With SevenNet-0 (machine-learned potential), we obtain for AlScLa$_{2}$O$_{6}$ (space group P$\bar{6}$m2) (remark: without LO-TO splitting) a highest optical phonon frequency at Γ of 845 cm-1. Calculations on SrPd5 (space group P6/mmm) with LDA (remark: without LO-TO splitting) yield a highest optical phonon frequency at Γ of 266 cm-1. Calculations on SnSi4C5 (space group P3m1) (+1.6% biaxial strain in the (0001) plane, other dimensions held) with PBEsol (remark: without LO-TO splitting) yield a highest optical phonon frequency at Γ of 893 cm-1. Calculations on YScN2 (space group P4/mmm) with rSCAN (remark: without LO-TO splitting) yield a highest optical phonon frequency at Γ of 535 cm-1. With PET-OMat-S+D3(BJ) (machine-learned potential), we obtain for HfSSe (space group P2/m) (remark: without LO-TO splitting) a highest optical phonon frequency at Γ of 314 cm-1. Calculations on B$_{5}$P$_{2}$As$_{2}$Sb (space group I$\bar{4}$m2) with PBEsol (remark: without LO-TO splitting) yield a highest optical phonon frequency at Γ of 746 cm-1. Calculations on Al$_{2}$Ru (space group I4/mmm) (biaxial ε$_{∥}$ = +1%, (001) plane) with optB88-vdW (remark: without LO-TO splitting) yield a highest optical phonon frequency at Γ of 439 cm-1. Experimentally, AlN (F-43m) has a highest zone-centre phonon of 646 cm⁻¹ (film, infrared spectroscopic ellipsometry). With RPBE+D4, we obtain for wurtzite aluminum nitride (under +1.2% shear between [0001] and [1$\bar{1}$00]) (remark: without LO-TO splitting) a highest optical phonon frequency at Γ of 735 cm-1. With PBE, we obtain for ordered Ta$_{0.5}$Nb$_{0.5}$C (space group Imm2) (remark: without LO-TO splitting) a highest optical phonon frequency at Γ of 539 cm-1. Calculations on VTiSi$_{2}$ (space group Pmmm) with PET-OMat-S (machine-learned potential) (remark: without LO-TO splitting) yield a highest optical phonon frequency at Γ of 424 cm-1. Calculations on ordered W$_{0.5}$Mo$_{0.5}$O$_{3}$ (space group P4mm) (at a pressure of 4.5 GPa) with PBE (remark: without LO-TO splitting) yield a highest optical phonon frequency at Γ of 1016 cm-1. With SevenNet-0 (machine-learned potential), we obtain for CoTiSi (space group P$\bar{6}$2m) (biaxial ε$_{∥}$ = -0.5%, (0001) plane) (remark: without LO-TO splitting) a highest optical phonon frequency at Γ of 397 cm-1. Calculations on ScGaO3 (space group Pm-3m) with r²SCAN (remark: without LO-TO splitting) yield a highest optical phonon frequency at Γ of 819 cm-1. Experimentally, Si0.5Ge0.5 (diamond-type random alloy, Fd-3m) has a highest zone-centre phonon of 490 cm⁻¹ (film, 300 K, Raman scattering). With MACE-MPA-0 (machine-learned potential), we obtain for ordered Si$_{0.5}$Ge$_{0.5}$ (space group Pm) (-2% uniaxial strain parallel to [001]) (remark: without LO-TO splitting) a highest optical phonon frequency at Γ of 411 cm-1. Calculations on BeCdF$_{4}$ (space group Cmmm) with PET-MAD-S 1.6 (machine-learned potential) (remark: without LO-TO splitting) yield a highest optical phonon frequency at Γ of 815 cm-1. Calculations on tantalum ditelluride (TaTe$_{2}$) (space group P6$_{3}$/mmc) with rev-vdW-DF2 (remark: without LO-TO splitting) yield a highest optical phonon frequency at Γ of 206 cm-1. Calculations on Sn$_{3}$Au (space group Pm$\bar{3}$m) with PET-MAD-S 1.6 (machine-learned potential) (remark: without LO-TO splitting) yield a highest optical phonon frequency at Γ of 116 cm-1. With MACE-MPA-0 (machine-learned potential), we obtain for AlAg$_{2}$Li (space group P4/mmm) (remark: without LO-TO splitting) a highest optical phonon frequency at Γ of 331 cm-1. With PBE, we obtain for La$_{2}$SbF$_{2}$Cl (space group P4mm) (remark: without LO-TO splitting) a highest optical phonon frequency at Γ of 267 cm-1. Calculations on Cu$_{2}$Li$_{7}$N$_{3}$ (space group R$\bar{3}$m) with PBE+D3 (remark: without LO-TO splitting) yield a highest optical phonon frequency at Γ of 835 cm-1. When unstrained ZnO (P63mc) is measured, the highest zone-centre phonon is 551.7 cm⁻¹ (single crystal, 10 K, inelastic neutron scattering). With WC, we obtain for wurtzite ZnO (space group P63mc) (-3% biaxial strain in the (0001) plane) (remark: without LO-TO splitting) a highest optical phonon frequency at Γ of 577 cm-1. With PET-MAD-S 1.6 (machine-learned potential), we obtain for HgCaBr$_{3}$ (space group R3c) (remark: without LO-TO splitting) a highest optical phonon frequency at Γ of 179 cm-1. With PET-MAD-S 1.6 (machine-learned potential), we obtain for ordered Cd$_{0.5}$Zn$_{0.5}$Se$_{0.5}$Te$_{0.5}$ (space group P3m1) (remark: without LO-TO splitting) a highest optical phonon frequency at Γ of 201 cm-1. Calculations on InAlN2 (space group P3m1) with PBEsol (remark: without LO-TO splitting) yield a highest optical phonon frequency at Γ of 707 cm-1. Calculations on Ti$_{2}$PbSrO$_{6}$ (space group Pmm2) (biaxial ε$_{∥}$ = +2.4%, (100) plane) with PBEsol (remark: without LO-TO splitting) yield a highest optical phonon frequency at Γ of 659 cm-1. Calculations on B2 AuMg (space group Pm$\bar{3}$m) with PET-OMat-S (machine-learned potential) (remark: without LO-TO splitting) yield a highest optical phonon frequency at Γ of 188 cm-1. With PET-OMat-S (machine-learned potential), we obtain for spinel Ni$_{3}$O$_{4}$ (biaxial ε$_{∥}$ = +2%, (001) plane) (remark: without LO-TO splitting) a highest optical phonon frequency at Γ of 565 cm-1. Calculations on B2 RuSc (+3% uniaxial strain parallel to [110]) with PW91 (remark: without LO-TO splitting) yield a highest optical phonon frequency at Γ of 222 cm-1. With PET-OMAD-S (machine-learned potential), we obtain for ordered In$_{0.5}$Al$_{0.5}$As$_{0.25}$Sb$_{0.75}$ (space group R3m) (remark: without LO-TO splitting) a highest optical phonon frequency at Γ of 338 cm-1. With MACE-MPA-0 (machine-learned potential), we obtain for Ca$_{4}$AsBiO (space group I4mm) (remark: without LO-TO splitting) a highest optical phonon frequency at Γ of 332 cm-1. With MACE-MPA-0 (machine-learned potential), we obtain for Cd$_{2}$Ni$_{3}$Pd$_{3}$N$_{2}$ (space group P4mm) (remark: doubtful: it relaxed to a cell whose proportions differ from the given one's by over 8%; without LO-TO splitting) a highest optical phonon frequency at Γ of 580 cm-1. When unstrained ZnS (F-43m) is measured, the highest zone-centre phonon is 276.9 cm⁻¹ (inelastic neutron scattering at room temperature). Calculations on cubic zinc sulfide (under +3.6% shear between [001] and [110]) with r²SCAN (remark: without LO-TO splitting) yield a highest optical phonon frequency at Γ of 277 cm-1.